| crystal | symmetry | system | method | remark | top zone-centre optical mode [1/cm] | experimental value |
|---|---|---|---|---|---|---|
| LaPdP | I41md | - | r²SCAN | without LO-TO splitting | 307 | - |
| TaNbCo6 | Fm-3m | - | vdW-DF-cx | without LO-TO splitting | 286 | - |
| NiAs-type titanium monoselenide | - | (11-20) plane strained biaxially by -2% | HSE | without LO-TO splitting | 299 | - |
| scandium arsenate | Cmmm, no. 65 | - | PET-OMAD-S (machine-learned potential) | without LO-TO splitting | 778 | - |
| Na2MoO2S2 | C2/c, no. 15 | - | HSE | doubtful: it relaxed to a cell whose proportions differ from the given one's by over 8%; without LO-TO splitting | 929 | - |
| ZrWGe2Si2 | C2/m, no. 12 | - | PET-OMAD-S (machine-learned potential) | without LO-TO splitting | 321 | - |
| PdNiSn4 | P4/mmm, no. 123 | pressurized to 2 GPa | PET-OMat-S (machine-learned potential) | without LO-TO splitting | 165 | - |
| Zr3SSe5 | P3m1, no. 156 | pressurized to 2 GPa | PET-OMAD-S+D3(BJ) (machine-learned potential) | without LO-TO splitting | 336 | - |
| TaNbPt2Pd8 | C2/m, no. 12 | - | GGA-PBEsol | without LO-TO splitting | 219 | - |
| Sc3Ag2Zn | P4/mmm, no. 123 | - | HSE | without LO-TO splitting | 200 | - |
| strontium thioaluminate | I422, no. 97 | (110) plane strained biaxially by +1.6% | PET-OMat-S (machine-learned potential) | without LO-TO splitting | 487 | - |
| Cd4ZnSeTe4 | I-4m2 | -1.5% biaxial strain in the (001) plane | HSE | without LO-TO splitting | 189 | - |
| Al4Te3SeAt4 | P1, no. 1 | pressurized to 1 GPa | HSE06+D3 | without LO-TO splitting | 402 | - |
| GaBr2I | P63/mmc, no. 194 | - | MACE-MPA-0 (machine-learned potential) | doubtful: it relaxed to a cell whose proportions differ from the given one's by over 8%; without LO-TO splitting | 215 | - |
| fluorine | P63/m, no. 176 | pressurized to 2 GPa | HSE06+D3 | without LO-TO splitting | 1105 | - |
| Sc2CSb | P63/mmc, no. 194 | - | HISS | without LO-TO splitting | 556 | - |
| SrHfV2O8 | C2/m | +1.5% uniaxial strain along [001], other dimensions held | r²SCAN | without LO-TO splitting | 970 | - |
| Ba2FeH6 | Fm-3m, no. 225 | - | WC | without LO-TO splitting | 1623 | - |
| VRh | Pmma | - | HSE03 | without LO-TO splitting | 266 | - |
| RbInGeBr6 | P312, no. 149 | - | r²SCAN | without LO-TO splitting | 194 | - |
| YCuGa2Al4 | P4/mmm, no. 123 | - | MACE-MPA-0 (machine-learned potential) | without LO-TO splitting | 325 | - |
| LiLaTe2 | R-3m, no. 166 | - | PET-MAD-S 1.6 (machine-learned potential) | without LO-TO splitting | 207 | - |
| Cd2MnI6 | P-31m | on the lattice of Ca2MnI6 | r2SCAN+rVV10 | without LO-TO splitting | 142 | - |
| Sr2BiO2 | I4/mmm | - | GGA-PBEsol | without LO-TO splitting | 388 | - |
| TlSe-type InGaTe2 | I4/mcm, no. 140 | pressurized to 4 GPa | r²SCAN | without LO-TO splitting | 236 | - |
| VPt | P4/mmm | - | GGA-PBEsol | without LO-TO splitting | 231 | - |
| MgWS4 | P2/c, no. 13 | (100) plane strained biaxially by -3% | GGA-PBEsol | without LO-TO splitting | 454 | - |
| Ag2Te2Se | C2/m | - | PET-MAD-S 1.6 (machine-learned potential) | without LO-TO splitting | 190 | - |
| AuAsCO | P21/m | - | r2SCAN+D3(BJ) | without LO-TO splitting | 1992 | - |
| LuInO3 | Imma | - | GGA-PBEsol | without LO-TO splitting | 634 | - |
| Pt4Ag | I4/m | on the lattice of Pt4Cu | r²SCAN | without LO-TO splitting | 219 | - |
| magnesium metagermanate | P21/m, no. 11 | - | HSE06+D3 | without LO-TO splitting | 888 | MgGeO3 (R-3): highest zone-centre phonon = 722 cm⁻¹ (powder, Raman and infrared spectroscopy) |